r2SCAN meta-GGA predicts that Si5C3Ge2 in I-4m2 (-1.5% biaxial strain in the (001) plane) has a cell volume per atom of 13.7 Å3/atom. SCAN predicts that trigonal TaNbCN in #156 (P = 2.5 GPa) has a cell volume per atom of 10.7 Å3/atom. DFT-LDA gives rhombohedral SnSi$_{3}$ in #160 a cell volume per atom of 22.6 Å3/atom. DFT (PBE) gives Pr3CoGa8Sn2 in Pmmm a cell volume per atom of 21.6 Å3/atom. PBEsol+D3(BJ) gives Bi2O2Se in I4/mmm (-2.4% uniaxial strain along [001]) a cell volume per atom of 17.8 Å3/atom. Experiment gives unstrained Bi2O2Se (I4/mmm) a volume of 18.49 Å³/atom (diffraction). DFT (PBEsol) gives orthorhombic TaNbO$_{5}$ in #26 a cell volume per atom of 17.3 Å3/atom. PET-OMat-S (machine-learned potential) predicts that paraelectric hexagonal yttrium manganite has a cell volume per atom of 12.9 Å3/atom. In experiments on YMnO3 (P63cm), the volume is 12.52 Å³/atom (200 K, diffraction). SevenNet-l3i5 (machine-learned potential) predicts that tetragonal Pb$_{3}$SnTi$_{2}$O$_{9}$ in #99 has a cell volume per atom of 14.5 Å3/atom. PET-OMat-S (machine-learned potential) gives RbNaO in P4/nmm (at 1.5 GPa) a cell volume per atom of 22.3 Å3/atom. DFT (PBEsol) gives tetragonal Cu$_{2}$BaO$_{2}$ in #141 a cell volume per atom of 16.1 Å3/atom. Experiment gives Cu2BaO2 (I41/amd) a volume of 16.48 Å³/atom (diffraction). DFT (PBEsol) predicts that trigonal Li$_{13}$Sn$_{5}$ in #164 (+0.8% strain applied along the [1$\bar{1}$00] axis) has a cell volume per atom of 17.6 Å3/atom. In experiments on unstrained Li13Sn5 (P-3m1), the volume is 18.20 Å³/atom (diffraction). DFT (PBEsol) predicts that Ba2ZrSnO6 in Fm-3m (at 8 GPa) has a cell volume per atom of 13.6 Å3/atom. PET-OMat-S+D3(BJ) (machine-learned potential) gives monoclinic CuAlCl$_{2}$Br$_{2}$ in #8 (+2% strain applied along the [010] axis) a cell volume per atom of 23.2 Å3/atom. MACE-MPA-0 (machine-learned potential) predicts that orthorhombic NbRu$_{2}$IrO$_{8}$ in #44 (P = 2.5 GPa) has a cell volume per atom of 11.2 Å3/atom. PET-OMat-S (machine-learned potential) predicts that tetragonal LiMg$_{14}$BiO$_{16}$ in #123 (-2% (001) biaxial strain) has a cell volume per atom of 10.0 Å3/atom. DFT (PBE) gives tetragonal ErMn$_{4}$C$_{4}$ in #137 a cell volume per atom of 9.2 Å3/atom. DFT (PBEsol) gives cubic Ti$_{4}$CN$_{3}$ in #221 (P = 5 GPa) a cell volume per atom of 9.3 Å3/atom. GFN1-xTB (tight binding) gives trigonal Ga$_{2}$AlP$_{3}$ in #156 (-1% (11$\bar{2}$0) biaxial strain) a cell volume per atom of 21.8 Å3/atom. MACE-MPA-0 (machine-learned potential) gives Cu2SnGeO6 in R3 a cell volume per atom of 11.0 Å3/atom. r2SCAN meta-GGA gives rhombohedral In$_{2}$Ga$_{2}$AlSb$_{5}$ in #160 a cell volume per atom of 31.5 Å3/atom. DFT-LDA predicts that orthorhombic Sr$_{2}$CaRu$_{3}$O$_{9}$ in #65 has a cell volume per atom of 11.5 Å3/atom. r²SCAN+rVV10 predicts that rhombohedral GaAlAsSb in #160 has a cell volume per atom of 25.6 Å3/atom. DFT (PBEsol) gives orthorhombic HfV$_{4}$N$_{5}$ in #71 a cell volume per atom of 9.2 Å3/atom. rev-vdW-DF2 gives trigonal Ge$_{2}$TiSbTe$_{5}$ in #156 (-2% strain applied along the [11$\bar{2}$0] axis) a cell volume per atom of 27.9 Å3/atom.